PBEsol+DMFT gives monoclinic CuPt4NiCo4 (space group Cm, no. 8) a calculated band gap of 0.00 eV.

DFT (r2SCAN) predicts that monoclinic SnTi2Ba2O8 (space group C2/m, no. 12) has an energy of formation of -2.96 eV per atom.

r2SCANh+SOC predicts that tetragonal Al4InSb2As3 (space group I-4m2, no. 119) has a calculated band gap of 1.39 eV.

DFT (PBEsol) gives A15 AuNb3 (-0.75% uniaxial deformation along [001]) a volume of 17.2 Å³ per atom. In the lab, unstrained AuNb3 (Pm-3n) shows a volume of 17.56 Å³/atom (diffraction).

OFR2 predicts that triclinic C6H18N8O6S2 (space group P-1, no. 2) has a calculated band gap of 3.07 eV.

OFR2 gives orthorhombic SnTi3 ((001) plane strained biaxially by -3%) a density of states within about 0.2 eV of the Fermi level of 0.926 states/eV per atom, an energy relative to the unstrained cell of 27.95 meV/atom and a mean in-plane stress, positive in tension of -8.772 GPa.

SCAN gives tetragonal AuNiSb4 (space group P4/mmm, no. 123) (remark: doubtful: it includes the strain energy of another functional's geometry) an energy of formation of -0.01 eV per atom.

r2SCAN+rVV10 predicts that tetragonal AgCo6Ni (space group P4/mmm, no. 123) (under 9 GPa pressure) has a density of states within about 0.2 eV of the Fermi level of 0.739 states/eV per atom, a spin polarisation near the Fermi level of -66.13 % and a largest spin moment on one atom of 1.986 μB.

WC predicts that tetragonal CuZrGe2 (space group P4/nmm, no. 129) has a density of states within about 0.2 eV of the Fermi level of 0.420 states/eV per atom.

DFT (PBEsol) predicts that BaSrTiRuO6 (space group F-43m) (+4.5% uniaxial strain along [111]) has a density of states within about 0.2 eV of the Fermi level of 0.278 states/eV per atom, a spin polarisation near the Fermi level of -56.49 %, a largest spin moment on one atom of 1.143 μB, an energy relative to the unstrained cell of 18.07 meV/atom and a uniaxial stress, positive in tension of 10.52 GPa.

HSE06+D3 gives 4H-GaSe (-2.4% uniaxial deformation along [1-100]) a volume of 24.8 Å³ per atom. In experiments on unstrained GaSe (P63mc), the volume is 24.41 Å³/atom (diffraction).

GW (G₀W₀@r2SCAN) gives cubic Cu3As (space group Pm-3m, no. 221) a calculated smallest direct gap of 1.097 eV.

PBEsol+DMFT gives tetragonal PdPt2Co (space group P4/mmm, no. 123) (same cell size and shape as CoPt2Ni) a largest lasting moment of a d shell in the paramagnet of 0.988 μB, a largest instantaneous moment of a d shell of 1.665 μB and a mass enhancement of the quasiparticles of 1.849.

DFT (PBEsol) gives orthorhombic BiAgPdBaSb (space group Pma2, no. 28) (under 3 GPa pressure) a calculated band gap of 0.00 eV.

hybrid DFT (HSE06) gives Fr9SbP2 (space group Immm) a density of 6.271 g/cm³, a mean distance to the nearest neighbour of 3.860 Å, a lattice constant a of 6.424 Å, a lattice constant b of 9.345 Å, a lattice constant c of 19.33 Å and a mean distance from the P site to its 14 nearest neighbours of 4.231 Å.

DFT (r2SCAN) predicts that Na4CaBi2 (space group R-3m) has a mean electron mass of 0.06 electron masses.